formula  space group  theory  remark  result  experiment
CdSb<sub>2</sub>S<sub>4</sub>  C2/m  HSE06  -  calculated minimum vertical gap between the valence and conduction bands 2.27 eV; crystal density 4.29 g/cc; ΔE vs. competing phases 19 meV atom⁻¹  -
In<sub>2</sub>O(PO<sub>4</sub>)  P-1  r²SCAN+rVV10  -  LTC in the direction of easiest heat flow at 300 K from the phonon Boltzmann equation at the r2SCAN level 5.47 W/m·K  -
Ni<sub>6</sub>ZnSn  P-6m2  r²SCAN, for the best-conducting or the mean polarisation  above a zero of ε1 at 3.47 eV that is too damped to count  lowest plasmon resonance energy (max-conductivity or avg. polarization) 14.23 eV  -
AgHg2GaSe2S2  Cm  HSE06  -  calculated minimum vertical gap between the valence and conduction bands 0.69 eV  -
SnO(SO<sub>4</sub>)  C2/c  HSE06  -  calculated VBM–CBM gap 5.03 eV  -
SrPtIn<sub>4</sub>  Cmcm  r2SCAN  -  crystal density 8.34 g/cc; ΔE vs. competing phases -1 meV atom⁻¹; cohesive energy 3.46 eV/atom; D(E<sub>F</sub>) 0.32 per eV per atom  -
La<sub>3</sub>Sb<sub>2</sub>S  P-3m1  r²SCAN+rVV10  -  crystal density 6.10 g/cc; ΔE vs. competing phases 31 meV atom⁻¹; cohesive energy 5.36 eV/atom; D(E<sub>F</sub>) 0.35 per eV per atom  -
Ti<sub>5</sub>C<sub>3</sub>As<sub>2</sub>  R-3m  phonons alone in PBEsol, at 300 K  -  electronic mean free path ℓ at T = 300 K 4.6 nm  -
Sc<sub>6</sub>Fe<sub>2</sub>Cd (101)  Immm  r2SCAN  -  γ<sub>surf</sub> 1.40 J/m^2  -
CuMg<sub>14</sub>CdO<sub>16</sub>  Pmmm  r²SCAN+U  -  magnetic moment 0.00 μB/atom  -
ZrCu<sub>4</sub>Ag (100)  F-43m  r2SCAN  -  E<sub>vac</sub> − E<sub>F</sub> 4.47 eV  -
MgFeGaO<sub>4</sub>  Imma  r2SCAN  -  calculated VBM–CBM gap 1.59 eV  -
SnWO4  Pnna  r²SCANh  -  electronic dielectric constant 5.93; min ω<sub>opt</sub>(Γ) -25 cm⁻¹; highest phonon frequency at Γ with the non-analytical term correction 997 cm⁻¹  -
U<sub>2</sub>Co<sub>3</sub>Si (10-10)  P6<sub>3</sub>/mmc  r2SCAN  -  E<sub>vac</sub> − E<sub>F</sub> 3.21 eV  -
Ba<sub>2</sub>Hg<sub>3</sub>Sn  Cm  r²SCAN+rVV10  -  average volume per atom 30.9 Å³/atom  -
CdInPS  R3m  r2SCAN  -  aa component of the lattice thermal conductivity tensor at 300 K (BTE with r2SCAN force constants) 18.86 W/m·K; lattice contribution to the thermal conductivity along b at 300 K (Boltzmann transport, r2SCAN meta-GGA) 18.86 W/m·K; κ<sub>L</sub> along c at 300 K (r2SCAN-BTE) 17.53 W/m·K; Λ<sub>50</sub> at 300 K (phonon BTE, r2SCAN) 215.0 nm; average lattice thermal conductivity κ<sub>L</sub> at 300 K without isotope scattering (Boltzmann transport equation, r2SCAN) 19.03 W/m·K; τ<sub>4ph</sub>⁻¹/τ<sub>tot</sub>⁻¹ for heat-carrying modes (r2SCAN-BTE, T = 300 K) 23.7 %  -
LaFe<sub>2</sub>Al<sub>10</sub>  Cmcm  r2SCAN  -  ΔH<sub>f</sub> -0.29 eV/atom  -
γ-GaSe  R3m  HSE06+D3  -  static dielectric constant ε<sub>0</sub> 9.0  GaSe (phase not stated): static permittivity 10.6 (in the basal plane)
MnNi<sub>4</sub>  Cmmm  r2SCAN  -  shear modulus 100 GPa; Young's modulus 256 GPa  MnNi4 (alloy, Fm-3m): Young's modulus 191 GPa (nanoindentation)
Cu<sub>2</sub>AlBS<sub>4</sub>  I-4  HSEsol, of the electrons alone, at long wavelengths  -  double refraction 0.031; refractive index 2.487  -
BaSr3Zr4Se12  Pm  r2SCAN  -  shear modulus 27 GPa; Young's modulus 69 GPa  -
A15 V<sub>3</sub>Sb  Pm-3n  r2SCAN  -  average volume per atom 14.8 Å³/atom  volume 15.07 Å³/atom (diffraction)
BaYAgTe<sub>3</sub>  Cmcm  derived from AMSET without the carriers' screening of phonons (r²SCAN's bands fitted to HSE06's, with spin-orbit coupling), and from the phonons' Boltzmann equation (r²SCAN+rVV10)  -  ZT_max (n-type, T = 900 K, κ<sub>ph</sub> scaled from 300 K) 0.7  -
wurtzite gallium arsenide  -  HSE06  -  calculated minimum vertical gap between the valence and conduction bands 1.44 eV  GaAs (F-43m): band gap 1.4 eV (300 K)